Computed values

VCoSn (space group P-62c)
functional: DFT (PBE)
length of lattice vector a: 6.941 angstrom
cell parameter along the c axis: 6.544 angstrom

AgCrTe2 (space group R3m)
functional: DFT (PBE)
lowest Γ-point phonon frequency excluding acoustic modes (imaginary reported as negative): 51.59 cm-1

HfMoN2 (space group P-3m1), (10-10) plane strained biaxially by -2%
functional: MACE-MPA-0 (machine-learned potential)
volume per atom: 11 Å³/atom

W7Ta (space group C2/m)
functional: SevenNet-0 (machine-learned potential)
volume per atom: 16 Å³/atom

niobium monophosphide (space group I41md), -3% biaxial strain in (001), no Poisson relaxation
functional: MACE-MPA-0 (machine-learned potential)
lowest Γ-point phonon frequency excluding acoustic modes (imaginary reported as negative): 166.9 cm-1

cuprostibite (dicopper antimonide), (001) plane strained biaxially by +1.5%
functional: DFT (PBE)
volume per atom: 17 Å³/atom
experiment: unstrained Cu2Sb (P4/nmm): volume = 16.28 Å³/atom (diffraction)

Hf3TiS4Se4 (space group P3m1)
functional: r2SCAN0
calculated lowest direct band-gap energy E_dir: 1.798 eV

SrPbTi2O6 (space group Pmm2), -0.75% biaxial strain in the (010) plane
functional: DFT (PBEsol)
longest center-to-vertex distance in the Sr coordination polyhedron: 2.890 angstrom
out-of-plane strain normal to (010): 0.489 %

rock-salt InN (space group Fm-3m), -0.75% uniaxial strain along [001]
functional: DFT (PBEsol)
remark: without LO-TO splitting
highest optical phonon frequency at Γ: 305 cm-1
experiment: InN (F-43m): highest zone-centre phonon = 457 cm⁻¹ (film, Raman scattering)

Al2TeS (space group Fmmm), at 1 GPa
functional: DFT (PBEsol)
density of electronic states g(E) within roughly 0.2 eV on either side of the Fermi level: 0.123 states/eV per atom

Sn3ZnO4 (space group R3m)
functional: rev-vdW-DF2
volume per atom: 17 Å³/atom

WSSe, sheet, +0.5% biaxial strain in its plane
functional: DFT (PBEsol)
average nearest-neighbour interatomic distance: 2.441 angstrom
geometric thickness (center to center of the outermost atoms): 3.371 angstrom
min. W–1NN distance: 2.397 angstrom
longest center-to-vertex distance in the W coordination polyhedron: 2.531 angstrom